DFT results

2H-CrS2 (P63/mmc), neutral Cr vacancy, 24-atom cell; TPSS; total spin magnetic moment of the cell: 2 μB; highest spin moment of any atom: 1.014 μB
FrCu3S2 (#164), O_i^0 defect, 36-site supercell; r2SCAN+D3(BJ)-ATM (remark: doubtful: the moment doesn't fit the electron count, so bands are partly filled on this k-mesh); total spin magnetic moment of the cell: 1.882 μB; highest spin moment of any atom: 0.436 μB
V7Co6 (#166), (10-11) facet, 4.0 Å thick film; DFT (LDA); WF: 4.5 eV
Sr2SnO4 (#138), Au_Sn defect, site fraction 1/4; TASK (remark: doubtful); theoretical width of the largest electronic gap close to EF: 1.250 eV; vs measured: undoped Sr2SnO4 (Cmce): optical gap 4.6 eV (roughly, at an unstated temperature, by optical absorption)
CdZn7Te8 (#156), V_Te^0 defect (site 8 of 8), 48-site supercell; HISS; theoretical width of the largest electronic gap close to EF: 2.207 eV; theoretical electronic gap between occupied and empty levels: 2.207 eV
In3GaAl3P7 (#8), In_Al^0 defect (site 2 of 3), 42-atom supercell, referenced to the pure elements; DFT-r2SCAN; formation energy: 0.7 eV
LaBi2AlO6 (#146), La_Bi^0 defect (site 1 of 2), 30-atom supercell, referenced to the pure elements; DFT-r2SCAN; formation energy: -5.8 eV
Sr2ZrAlO6 (#225), Ti_Zr defect, site fraction 1/4; DFT-r2SCAN; average DOS within approximately ±0.4 eV of the Fermi level: 0.450 states/eV per atom; spin polarisation of the electronic states near the Fermi level: -40.88 %; highest spin moment of any atom: 0.204 μB
B2 VRu (#221); OFR2; average DOS within approximately ±0.2 eV of the Fermi level: 1.664 states/eV per atom; average vF: 3.004 10⁵ m/s
Rh3Bi2S2 (I213), Br substituting for S, 1 in 8; DFT-r2SCAN; substitution energy E_sub: 0.7 eV
InSiS3, sheet; DFT (LDA); ionization potential (IP): 6.1 eV
KInSbH (R3m), (11-20) surface, 9.1 Å film; HISS; E_vac − E_CBM: 2.6 eV
Fe3Pt4Ni2 (#12); DFT-r2SCAN; net magnetic moment μ: 1.4 μ_B/atom
TiPtNiZn (#119), V_Pt^0 defect, 32-atom supercell, referenced to the pure elements; DFT-HSE06 (remark: doubtful: it includes the strain energy of another functional's geometry); formation energy: 3.7 eV
GeO2 (#12), (0 0 1) facet, 6.0 Å thick film; DFT-HSE06; surface energy: 0.6 J/m^2
Sc5Al3N8 (#99), V_N^0 defect (site 5 of 6), 32-site supercell; optB88-vdW (remark: doubtful: the moment doesn't fit the electron count, so bands are partly filled on this k-mesh); total spin magnetic moment of the cell: 0.554 μB; highest spin moment of any atom: 0.074 μB
KMnCl3 (P21/m), neutral K vacancy, 30-atom cell, from the pure elements; DFT-PBEsol (remark: not the ground state); formation energy: 3.7 eV
Rb2PtH4 (#136), V_Pt^0 defect, 56-site supercell; DFT-r2SCAN (remark: doubtful: the result may have an error that comes from the set-up or the analysis); average outward relaxation of the first-neighbor shell around the defect: -0.524 Å
Sc3Si (Pnma), (001) surface, 8.4 Å film; DFT-HSE06; average DOS within approximately ±0.2 eV of the Fermi level: 0.746 states/eV per atom
Al2Si2P3Br3 (#157); HSE06+D3; mean atomic volume: 28 Å³/atom
SrY2Ag2Al7 (#166); DFT-PBEsol; average DOS within approximately ±0.4 eV of the Fermi level: 0.406 states/eV per atom
Co3Se4O10Cl2 (C2/m), Fe substituting for Co (site 2 of 2), 1 in 6; PBEsol+DMFT; maximum long-time d-shell magnetic moment in the paramagnetic phase: 3.848 μB; largest instantaneous d-shell magnetic moment: 3.868 μB
Li2ScMnS4 (#10), Ti_Sc defect, site fraction 1/4; DFT-PBEsol; substitution energy E_sub: 1.2 eV
CaScZnGa (F-43m), (110) surface, 12.2 Å film; r2SCAN+SOC (remark: doubtful: it includes the strain energy of another functional's geometry); surface energy: 0.9 J/m^2
Hf2Nb2CN2 (#44), (1 0 0) facet, 11.0 Å thick film; DFT-HSE06; average DOS within approximately ±0.2 eV of the Fermi level: 0.337 states/eV per atom
Ba3YHf2O9 (P-3m1); DFT-PBEsol; compression modulus: 139 GPa
Fe2GaAl (#225), V_Al^0 defect, 32-site supercell; DFT-r2SCAN (remark: doubtful); total spin magnetic moment of the cell: 34.75 μB
BaSrPd2Zn2 (#164), V_Pd^0 defect, 24-atom supercell, referenced to the pure elements; MS-PBEl (remark: doubtful: it includes the strain energy of another functional's geometry); formation energy: 1.4 eV
Ni2CuSn (#123), V_Ni^0 defect, 32-site supercell; DFT-r2SCAN; average DOS within approximately ±0.4 eV of the Fermi level: 0.506 states/eV per atom
wolframite-type ScTaO4 (P2/c), (110) surface, 11.0 Å film; DFT-HSE06; E_vac − E_CBM: 2.5 eV
CdZn3S3Te (R3m), neutral Zn interstitial, 32-atom cell; DFT (LDA); theoretical width of the largest electronic gap close to EF: 1.401 eV; theoretical electronic gap between occupied and empty levels: 1.401 eV
Ga3Al3N2P4 (#6); HSE12s; theoretical width of the largest electronic gap close to EF: 1.065 eV; theoretical electronic gap between occupied and empty levels: 1.065 eV